According to r²SCAN, Ir8 Si1 Ta2 (P4/mmm) has a bulk modulus B0 of 321 GPa. According to r2SCAN+rVV10, GeAs2O7 (Pnn2) has a bulk modulus B0 of 88 GPa. According to r²SCAN, pentaniobium trisilicide (Nb5Si3) (I4/mcm) has a bulk modulus B0 of 205 GPa. At the r²SCAN level, CaSb6O4(PO4)4 (P-1) shows a bulk modulus B0 of 40 GPa. According to r2SCAN+rVV10, MgIn2SiP4 (I-42m) has a bulk modulus B0 of 75 GPa. At the r2SCAN+rVV10 level, Ir1 Pd1 Sn2 (P-3m1) shows a bulk modulus B0 of 143 GPa. According to r²SCAN, Ac3Au3Sb4 (I-43d) has a bulk modulus B0 of 72 GPa. According to PBEsol, Ag1 B6 Bi1 Hf4 (P3m1) has a bulk modulus B0 of 159 GPa. At the r²SCAN level, B5 Pb1 Zr3 (P-6m2) shows a bulk modulus B0 of 123 GPa. According to r²SCAN, La4 N2 Ni1 (Cmcm) has a bulk modulus B0 of 56 GPa. At the r²SCAN level, Ni4 P1 Si7 (P-43m) shows a bulk modulus B0 of 160 GPa. According to r²SCAN, Co6 Fe6 Si5 Te3 (P-6) has a bulk modulus B0 of 95 GPa. At the r²SCAN level, pyrite-type SiN2 shows a bulk modulus B0 of 351 GPa. In experiments on SiN2 (Pa-3), the bulk modulus is 354 GPa. At the r²SCAN level, K1 S4 Si1 Y1 (P2_1) shows a bulk modulus B0 of 27 GPa. According to r²SCAN, Cs8USn7I8O48 (C2) has a bulk modulus B0 of 48 GPa. According to r²SCAN, H2 K1 S3 (P-1) has a bulk modulus B0 of 9 GPa.